We ran DFT-HSE06 on Sr2Au3TaO6 (space group P6322) and found that its theoretical minimum direct band gap is 3.20 eV.

When lead manganite (space group P4mm, no. 99) is calculated with r²SCAN+U, the formation enthalpy is -1.6 eV per atom.

We ran DFT-PBE on the (331) face of AgAuCd<sub>2</sub> intermetallic (space group Fm-3m, no. 225) and found that its surface formation energy is 0.7 J m-2.

We ran r²SCAN+U on FeAsO4 (space group P-1) and found that its theoretical electronic band gap is 3.1 eV.

When H at an interstitial site (H<sub>i</sub>) in HfGa2-type Al<sub>2</sub>Ti is calculated with DFT-r2SCAN, the binding energy E<sub>b</sub> of one inserted H atom is -0.25 eV, the volume change on inserting one H atom is 1.6 Å³ and the H-induced change in net cell magnetic moment (one atom added) is 0.00 μ_B.

We ran VASP (PBEsol with hybrid band edges) on ZnTe:As,Cl ([As] = 10^17.5 cm⁻³, [Cl] = 10^17 cm⁻³) grown at 450 °C with anion share 0.3 and found that its base-10 logarithm of the hole concentration per cm³ is 17.24, its log10 of the compensating charge density in cm⁻³ is 16.99 and its μ − μ<sub>sat</sub> is -0.107 eV.

We ran DFT-r2SCAN on the (331) surface of YPd2Sn (space group Fm-3m) and found that its surface formation energy is 1.2 J m-2.

We ran DFT-r2SCAN on SiC: 4H-SiC with 3 C added and 1 Si removed, structure 3c0856 and found that its energy relative to the starting structure is -3.26 eV.

When MoNbO<sub>5</sub>Br (space group P2<sub>1</sub>, no. 4) is calculated with r²SCAN+rVV10, the density is 4.35 g/cm³ and the E<sub>coh</sub> is 5.79 eV per atom.

In the lab, Ir2YSi2 (P4/nmm) shows a volume of 16.12 Å³/atom (293 K, diffraction). When ThCr2Si2-type Ir<sub>2</sub>YSi<sub>2</sub> is calculated with DFT-r2SCAN, the atomic volume is 16 Å^3/atom.

When cubic scandium(III) hydride (111) is calculated with r²SCAN+rVV10, the workfunction is 4.4 eV.

When BiRa<sub>3</sub>BO<sub>3</sub> (001) (space group P-42<sub>1</sub>m, no. 113) is calculated with r²SCAN+rVV10, the surface formation energy is 0.5 J m-2.

When Sm<sub>2</sub>Al<sub>6</sub>H (samarium aluminum hydride) (space group Amm2, no. 38) is calculated with DFT-r2SCAN, the atomic volume is 18 Å^3/atom.

When AcSBr (space group R-3m, no. 166) is calculated with r²SCAN+rVV10, the atomic volume is 32 Å^3/atom.

We ran DFT-PBEsol on 1 µm of Al3GaAs3Sb, doped to 1e15 cm⁻³ and found that its energy of formation from the binary constituents is 54.0 meV/atom.

We ran DFT-HSE06 on YMgI<sub>5</sub> (yttrium magnesium iodide) (space group I4/m, no. 87) and found that its theoretical electronic band gap is 3.5 eV.

We ran DFT-r2SCAN on Re<sub>4</sub>As<sub>6</sub>Se<sub>3</sub> (11-23) (space group R3m, no. 160) and found that its surface formation energy is 1.0 J m-2.

We ran RPBE on NaCl-type erbium monophosphide (110) and found that its DFT-RPBE NH<sub>3</sub> dissociation barrier starting from the gas-phase molecule is 0.00 eV, its ΔE‡(NH<sub>3</sub>* dissociation, RPBE) is 0.61 eV, its NH<sub>3</sub> dissociation TS energy (RPBE) is -0.22 eV, its RPBE molecular adsorption energy of NH<sub>3</sub> is -0.83 eV and its DFT-RPBE energy of side-by-side NH<sub>3</sub> dissociation products is -1.25 eV.

When ReNiP (space group P-62m) is calculated with DFT-r2SCAN, the atomic volume is 12 Å^3/atom.

We ran DFT-r2SCAN on Hf<sub>4</sub>Ga<sub>2</sub>C<sub>3</sub> (hafnium gallium carbide) (space group P-3m1, no. 164) and found that its atomic volume is 15 Å^3/atom.

We ran r²SCAN+rVV10 on Ag<sub>2</sub>CdCl<sub>4</sub> (silver cadmium chloride) (space group Imma, no. 74) and found that its density is 4.58 g/cm³, its ΔE vs. competing phases is 25 meV/atom and its E<sub>coh</sub> is 2.82 eV per atom.

We ran DFT (LDA) on the (110) face of RbSrPd<sub>4</sub> intermetallic (space group F-43m, no. 216) and found that its surface formation energy is 1.1 J m-2.

Measurements on BaUO4 (Pbcm) find a formation enthalpy of -1997.1 kJ/mol. We ran r²SCAN+rVV10 on barium monouranate (space group P2<sub>1</sub>/c, no. 14) and found that its formation enthalpy is -3.4 eV per atom.

We ran DFT-r2SCAN on WS2: monolayer WS2 with 1 S and 3 H added, structure 7e7ae8 and found that its energy relative to the starting structure is -2.39 eV.